Simulation summary

| Crystal | Space group | System | experiment | Theory | Remark | Result |
|---|---|---|---|---|---|---|
| magnesium cadmium zinc oxide Mg$_3$CdZn$_2$O$_6$ | P3m1 | - | - | LAK | - | computed widest gap in the density of states around E$_F$ 1.560 eV; computed energy separation between the highest filled and lowest empty states 1.560 eV |
| intermetallic TiMo | Cmmm | - | - | r²SCAN | - | electronic density of states near the Fermi level (within about 0.4 eV) 1.091 states/eV per atom |
| thorium silicate (ThSiO$_4$) | - | slab model of the (110) surface, thickness ≈ 13 Å, Se substituted for the outermost O | - | GGA-PBEsol | - | E$_{vac}$ − E$_{VBM}$ 5.5 eV |
| chalcopyrite AgInSe2 | I-42d | (110) surface, 13.1 Å film | - | GGA-PBE | - | E$_{vac}$ − E$_{VBM}$ 5.5 eV |
| beta-silicon nitride | - | neutral Li$_{i}$ defect, Si-rich limit, 28-atom supercell | - | r2SCAN+rVV10 | doubtful: it includes the strain energy of another functional's geometry | E$_f$ 2.4 eV |
| L12 MgAg$_3$(111) slab | - | slab thickness = 4.7 Å | - | DFT-LDA | doubtful: it includes the strain energy of another functional's geometry | surface energy σ 1.1 J/m2 |
| MoWS4 | P-6m2 | neutral W-on-Mo antisite, 24-atom cell, from the pure elements | - | r2SCAN+rVV10 | doubtful: it includes the strain energy of another functional's geometry | E$_f$ 0.2 eV |
| yttrium scandium nitride YSc$_2$N$_3$ | P$\bar{3}$m1 | (10$\bar{1}$0)-oriented surface, slab thickness = 8.5 Å | - | GGA-PBEsol | - | E$_{vac}$ − E$_F$ 3.7 eV |
| NaInSe2 | R-3m | (11-20) surface, 4.0 Å film | - | MACE-MPA-0 (machine-learned potential) | - | surface energy σ 0.2 J/m2 |
| GeSnO$_4$ | Cmmm | - | - | PBE+D3(BJ) | - | computed widest gap in the density of states around E$_F$ 1.002 eV; computed energy separation between the highest filled and lowest empty states 1.002 eV |
| alpha-PbO2-type tin dioxide(100) slab | - | slab thickness = 9.6 Å | SnO2 (Pbcn): band gap = 3.79 eV (film, (100) face, optical transmittance) | HSE | - | computed smallest direct gap 2.429 eV |
| Ge$_2$BiGaTe$_5$ | P3m1 | Br$_{Te}$ defect (site 4 of 5), x_Br = 20% | - | r²SCAN | - | electronic density of states near the Fermi level (within about 0.4 eV) 0.269 states/eV per atom |
| Si$_7$Ge$_6$Sn | Cm | B$_{Si}$ defect (site 6 of 7), 1 in every 21 substituted | - | GGA-PBE | - | length of lattice vector a 6.888 angstrom; unit-cell parameter b 3.977 angstrom; length of lattice vector c 22.93 angstrom; average nearest-neighbor distance at the 4-coordinate dopant site 2.165 angstrom; ΔV$_{atom}$/V$_{atom}$ -2.123 % |
| B20 nickel monosilicide(001) slab | P2$_1$3 | slab thickness = 9.0 Å | NiSi (Pnma): work function = 4.82 eV | r²SCAN | - | E$_{vac}$ − E$_F$ 4.8 eV |
| scandium indium nitride Sc$_4$In$_3$N$_7$ | R$\bar{3}$m | Ti$_{Sc}$ defect (site 2 of 2), x_Ti = 25% | - | GGA-PBE | - | length of lattice vector a 3.222 angstrom; length of lattice vector c 55.28 angstrom; average nearest-neighbor distance at the 6-coordinate dopant site 2.203 angstrom; ΔV$_{atom}$/V$_{atom}$ -2.774 % |
| MoTaS$_2$Se$_2$ | P$\bar{6}$m2 | - | - | rev-vdW-DF2 | doubtful | electronic density of states near the Fermi level (within about 0.4 eV) 0.401 states/eV per atom |
| Mg2SiGeAs4 | I-4 | - | - | r2SCAN+rVV10 | - | computed energy gap 1.4 eV |
| lead germanide PbGe | F$\bar{4}$3m | (110)-oriented surface, slab thickness = 11.4 Å | - | GGA-PBE | - | E$_{vac}$ − E$_F$ 4.3 eV |
| lanthanum antimonide La$_5$Sb$_3$ | P6$_3$/mcm | Zr$_{La}$ defect (8-fold site), 1 in every 20 substituted | - | GGA-PBE | - | electronic density of states near the Fermi level (within about 0.4 eV) 1.011 states/eV per atom |
| Ti$_2$SiGe | P$\bar{6}$m2 | As$_{Ge}$ defect, x_As = 25% | - | GGA-PBE | doubtful: the average over energy may be far from the value at the Fermi level itself, and can even change the other way | electronic density of states near the Fermi level (within about 0.4 eV) 0.613 states/eV per atom |
| magnesium zinc selenide MgZnSe$_2$ | R3m | - | - | PBE+D3 | - | B$_0$ 57 GPa |
| GeSi$_{15}$ | Cm | - | - | r²SCAN | - | length of lattice vector a 17.65 angstrom; unit-cell parameter b 3.859 angstrom; length of lattice vector c 12.73 angstrom |
| HfZrCN(11$\bar{2}$0) slab | R3m | slab thickness = 8.2 Å | - | r²SCAN | - | E$_{vac}$ − E$_F$ 3.0 eV |
| intermetallic FeNi$_4$(100) slab | C2/m | slab thickness = 3.6 Å | - | MACE-MPA-0 (machine-learned potential) | - | surface energy σ 2.3 J/m2 |